GGA-PBEsol gives BeSnGe2As4 [I-42m] an E_f of 0.1 eV per atom.
r²SCAN predicts that URhIn [No. 189] has a calculated energy gap of 0.0 eV.
DD-r²SCANH predicts that GeIBr2 [No. 12] has a calculated energy gap of 4.5 eV.
HSE12 gives FeCo4Ni8 [No. 12] (under 8 GPa pressure) a calculated energy gap of 0.0 eV.
TPSS gives TaRhAu [No. 107] a reflectivity at 589 nm of 49.54 %, an index of refraction n for 589 nm light of 5.084, a k (589 nm) of 1.813, an index of refraction n for 193 nm light of 1.571 and a k (193 nm) of 2.323.
GGA-PBEsol gives CaPb3 [No. 221] ((001) in-plane biaxial strain of -1%) a V/N of 29 Å³ per atom. Experiment gives unstrained CaPb3 (Pm-3m) a volume of 29.25 Å³/atom (diffraction).
r²SCAN+D3(BJ) gives C4H5BrClN3 [No. 2] (under 0.5 GPa pressure) a lowest zone-center optical phonon frequency (negative if imaginary) of 52.39 cm^-1.
GGA-PBEsol gives anti-ThCr2Si2-type Dy2BiO2 (under 2.5 GPa pressure) a lattice constant a of 3.807 Å, a unit-cell parameter c of 13.12 Å, a density of 9.884 g/cm³ and a mean nearest-neighbour (NN) spacing of 2.452 Å. When Dy2BiO2 (I4/mmm) at ambient pressure is measured, a = 3.876 Å (powder).